DFT results

crystal  space group  experiment  method  result
In4 S1 Te2  Pnnm, #58  -  r2SCAN+rVV10  enthalpy of formation -0.41 eV per atom
Al1 Fe1 Nb1 Ru1  P4/nmm, #129  -  HSE06 hybrid DFT  theoretical energy band gap 0.66 eV
Cu2 Ge1 Li1  Fm3̄m, #225  volume = 12.78 Å³/atom (diffraction)  r2SCAN meta-GGA  mean atomic volume 12.4 Å3/atom
Mg1 N2 Nb1  P6₃/mmc, #194  -  r2SCAN meta-GGA  enthalpy of formation -1.25 eV per atom